DFT results

Within DFT-PBEsol, Nb substituting for Ti in geikielite (MgTiO3) (R-3) (25% Nb) is found to have a calculated maximum gap around the Fermi energy of 3.437 eV and a calculated E_LUMO − E_HOMO of 0.000 eV. Experiment gives undoped MgTiO3 (R-3) a band gap of 3.7 eV (298 K).
A neutral V_Si center (site 2 of 2) in GeSi3O8 (No. 12) (36-atom cell) was studied in LAK, where its calculated maximum gap around the Fermi energy equals 4.949 eV and its calculated E_LUMO − E_HOMO equals 0.000 eV.
Within DFT-HSE06, pyrite-type zinc diselenide (No. 205) is found to have a calculated maximum gap around the Fermi energy of 1.670 eV and a calculated E_LUMO − E_HOMO of 1.670 eV.
P substituting for Se in ZnSe (I-4m2) (under -1% of biaxial strain in the (001) plane, 1 in 16) was studied in DFT-PBE, where its calculated maximum gap around the Fermi energy equals 1.186 eV and its calculated E_LUMO − E_HOMO equals 0.000 eV. In experiments on undoped ZnSe (cubic, F-43m), the band gap is 2.67 eV (300 K).
the niobium vanadium oxide NbVO5 (No. 62) was studied in DFT-PBEsol, where its calculated maximum gap around the Fermi energy equals 1.919 eV and its calculated E_LUMO − E_HOMO equals 1.919 eV.
A neutral V_O center (next to 1 Ti) in lead zirconate titanate 50/50 (No. 99) (30-atom cell) was studied in DFT (LDA), where its calculated maximum gap around the Fermi energy equals 1.709 eV and its calculated E_LUMO − E_HOMO equals 0.000 eV.
A Zn_Al center in indium gallium aluminum arsenide InGaAlAs3 (No. 156) (25% Zn) was studied in MS2, where its calculated maximum gap around the Fermi energy equals 0.388 eV and its calculated E_LUMO − E_HOMO equals 0.000 eV.
A Ge_Si center in stishovite (silicon(IV) oxide) (No. 136) (1 in 8) was studied in HSE06@PBE, where its calculated maximum gap around the Fermi energy equals 6.532 eV and its calculated E_LUMO − E_HOMO equals 6.532 eV. Experiment gives undoped SiO2 (P42/mnm) an optical gap of 8.75 eV (single crystal, 290 K, optical absorption threshold).
A neutral Si_Ge center (next to 4 Ge) in Ge3Si7 (No. 160) (40-atom cell) was studied in HSE03, where its calculated maximum gap around the Fermi energy equals 0.841 eV and its calculated E_LUMO − E_HOMO equals 0.841 eV. Measurements on Si0.70Ge0.30 (alloy, amorphous) find an optical gap of 1.5 eV (film, hydrogenated (a-Si1-xGex:H)).
A neutral Ta_Li center in LiNbO3-type lithium metatantalate (40-atom cell) was studied in DFT-PBEsol, where its calculated maximum gap around the Fermi energy equals 2.680 eV and its calculated E_LUMO − E_HOMO equals 0.079 eV. In experiments on undoped LiTaO3 (R3c), the band gap is 4.71 eV (UV absorption edge).
Within DFT-HSE06, an Ag_Cd center in CdAl2SO3 (No. 166) (1 in 4) is found to have a calculated maximum gap around the Fermi energy of 1.665 eV, a calculated E_LUMO − E_HOMO of 0.627 eV, a net μ_spin per cell of 0.979 μ_B and a maximum atom-resolved spin moment of 0.281 μ_B.
A neutral Si_Ge center in GeSi2N4 (No. 122) (28-atom cell) was studied in DFT-HSE06, where its calculated maximum gap around the Fermi energy equals 4.709 eV and its calculated E_LUMO − E_HOMO equals 4.709 eV.